DFT results

1. ZnInPS (R3m, No. 160): AFQMC on cohesion (against r2SCAN) correction by AFQMC to the cohesive energy 0.08 eV per atom
2. Mg₃HgTe₄ (P4̄3m, No. 215): r2SCAN+rVV10 magnetic moment 0.0 μB per atom
3. Co₈GeSi₂ (Immm, No. 71), j: 0.3, double counting: fixed, bands: pbesol, kelvin: 600: PBEsol+DMFT at 600 K with J = 0.3 eV and a fixed double counting, paramagnetic paramagnet's gap by DMFT 0.0 eV, mass enhancement by DMFT 1.74, electronic heat capacity coefficient γ by DMFT, per formula unit 132.4 mJ/(mol K²), paramagnet's largest lasting local moment along one axis by DMFT 0.68 μB, largest instantaneous local moment along one axis by DMFT 1.42 μB
4. FeGa2Se4 (P-42m), double counting: following, bands: r2scan, kelvin: 600: r2SCAN+DMFT at 600 K magnetic ions' share of the states at the poorer edge of the gap by DMFT, taken as 0 if there is no gap or a wide band sets it 0.00 %
5. pseudobrookite ferric titanate: r2SCAN+U bulk modulus 189 GPa
6. Gd3ScO6 (Ia-3): DFT (r2SCAN) magnetic moment 0.0 μB per atom
7. Be2TeSe (I-42d): r2SCAN+rVV10 density 4.75 g/cm³, energy above competing phases 27 meV/atom, cohesive energy 3.92 eV/atom
8. W2B (I4/m): DFT (r2SCAN) volume 12 Å³ per atom; vs experimental value: W2B (I4/mcm): volume 12.26 Å³/atom (diffraction)
9. Cu₂ZnSnTe₂Se₂ (C2, No. 5): r2SCAN+rVV10 formation energy -0.3 eV per atom
10. antifluorite potassium oxide (Fm3̄m, No. 225): DFT (r2SCAN) relative energy of the rutile form 73 meV per atom
11. Ni4Ta2O9 (Pbcn): DFT (r2SCAN) formation energy -2.1 eV per atom
12. La₃CoCu (P1̄, No. 2): DFT (r2SCAN) volume 27 Å³ per atom